Calculated properties

With r²SCAN, we obtain for Al<sub>4</sub>Pd<sub>2</sub>CaSr (Amm2) an average volume per atom of 21.4 Å3/atom.
With r²SCAN, we obtain for ordered FeGa<sub>0.25</sub>Al<sub>0.75</sub> (Pmmm) an average volume per atom of 12.8 Å3/atom.
Calculations on NiCoP (F-43m) with r²SCAN yield an average volume per atom of 11.5 Å3/atom.
Calculations on C<sub>15</sub>H<sub>18</sub>BrNO<sub>4</sub>S (P2<sub>1</sub>) with r2SCAN+rVV10 yield an average volume per atom of 10.0 Å3/atom.
With r²SCAN, we obtain for Pt<sub>4</sub>Mg<sub>7</sub>La<sub>3</sub> (C2/m) an average volume per atom of 22.3 Å3/atom.
Calculations on RbAgThSe3 (Cmcm) with r2SCAN+rVV10 yield an average volume per atom of 29.4 Å3/atom.
Calculations on orthorhombic perovskite TiMgO<sub>3</sub> (Pnma) with r²SCAN yield an average volume per atom of 9.8 Å3/atom. In experiments on TiMgO3 (R-3), the volume is 10.25 Å³/atom (diffraction).
With r2SCAN+rVV10, we obtain for UPaCs<sub>2</sub>Se<sub>6</sub> (Fm-3m) an average volume per atom of 32.8 Å3/atom.
With r²SCAN, we obtain for RhSc<sub>3</sub> (Pnma) an average volume per atom of 21.3 Å3/atom.
Calculations on Ca2Ni3PdP4 (P-4m2) with r²SCAN yield an average volume per atom of 15.0 Å3/atom.
Calculations on RuScAs (P-62m) with r²SCAN yield an average volume per atom of 16.1 Å3/atom.
With r²SCAN, we obtain for ZnRhCoTa (F-43m) an average volume per atom of 13.9 Å3/atom.
With r²SCAN, we obtain for CaCo3Ga2 (P6/mmm) an average volume per atom of 15.1 Å3/atom.
With r²SCAN, we obtain for In<sub>5</sub>Ir (I4/mcm) an average volume per atom of 22.6 Å3/atom.
With r2SCAN+rVV10, we obtain for Te<sub>7</sub>O<sub>6</sub>F<sub>30</sub> (P-1) an average volume per atom of 13.1 Å3/atom.
Calculations on UAg<sub>2</sub>Tl<sub>2</sub>Te<sub>4</sub> (C2/m) with r2SCAN+rVV10 yield an average volume per atom of 30.8 Å3/atom.
With r²SCAN, we obtain for Sn<sub>4</sub>Pt<sub>3</sub> (C2/m) an average volume per atom of 20.9 Å3/atom.
With r²SCAN, we obtain for AuTaTi<sub>2</sub> (P4/mmm) an average volume per atom of 17.0 Å3/atom.
With r2SCAN+rVV10, we obtain for C6H4CuNO2 (Fdd2) an average volume per atom of 10.4 Å3/atom. Measurements on C6H4CuNO2 (Fdd2) find a volume of 11.05 Å³/atom (296 K, diffraction).
Calculations on C10H10N8 (P21/c) with r2SCAN+rVV10 yield an average volume per atom of 9.2 Å3/atom.
Calculations on Pd<sub>3</sub>NbTi<sub>4</sub> (P4/mmm) with r²SCAN yield an average volume per atom of 16.1 Å3/atom.
With r2SCAN+rVV10, we obtain for ScY<sub>4</sub>Te<sub>5</sub> (I4/m) an average volume per atom of 28.2 Å3/atom.
With r²SCAN, we obtain for Pd3Sn2Sb (Cmcm) an average volume per atom of 20.2 Å3/atom.
With r2SCAN+U, we obtain for MnF<sub>3</sub> (P4<sub>2</sub>/mnm) an average volume per atom of 12.7 Å3/atom. When MnF3 (C2/c) is measured, the volume is 12.55 Å³/atom (diffraction).